Calculated properties

In the lab, bulk HfSe2 (CdI2 type, P-3m1) shows a band gap of 1.13 eV (indirect, optical absorption). A sheet of 1T-HfSe2 [P-3m1] (2 layers) was studied in PBE, where its calculated energy gap equals 0.42 eV.
A (11-20) film of TaN (about 10 Å thick, with V for the outermost Ta) was studied in PBE, where its average nearest-neighbor distance equals 2.138 angstrom, its thickness t measured between outermost atomic centres equals 8.447 angstrom and its first-neighbor distance from a substitutional site to the film's host atoms equals 1.978 angstrom.
Within LAK, Tl9ScY2 [P-3m1] (remark: doubtful: it includes the strain energy of another functional's geometry) is found to have a heat of formation of 0.07 eV per atom.
As measured, Si2N2O (Cmc21) has a volume of 11.81 Å³/atom (diffraction). Within MACE-MPA-0 (machine-learned potential), sinoite (Si2N2O) is found to have a volume per atom of 12.2 Å³/atom.
Within revPBE, P on the S site (site 1 of 2) in La2SrS2Se2 [Cc] (12.5% P substitution) (remark: doubtful) is found to have a calculated max. energy gap near E_F of 1.067 eV.
Within PBE, a neutral missing P atom (next to 3 Ag and 6 Ca) in Ag3Ca3AsP2 [P3] (27-atom supercell, elemental reference states) is found to have a defect formation energy of 3.20 eV.
Within PBE, a (1 0 0) slab of MoFeAs2 [Pmn2_1] (6.7 Å thick) is found to have an electron work function of 4.50 eV.
Within r2SCAN, Sb on the Te site (next to 3 Ti) in a sheet of PtTiSe2Te2 (1 of 8 replaced) (remark: doubtful) is found to have an electron work function of 5.09 eV.
A (0 1 0) slab of WHfO4 [Cmmm] (14.0 Å thick) was studied in PBE, where its near-Fermi-level density of states (DOS, window half-width ≈ 0.2 eV) equals 0.737 states/eV per atom.
Within PBE, the (100) surface of tetragonal LaVO4 [I41/amd] (7.5 Å film) is found to have a surface energy of 0.40 J/m^2.
Within MACE-MPA-0 (machine-learned potential), Zn5MgO6 [P31m] is found to have an elastic constant C44 of 36.16 GPa.
Cd on the Y site (site 3 of 4) in InYN2 [Imm2] (1 of 8 replaced) was studied in PBE (remark: doubtful), where its net spin magnetization integrated over the cell equals 0.995 μ_B.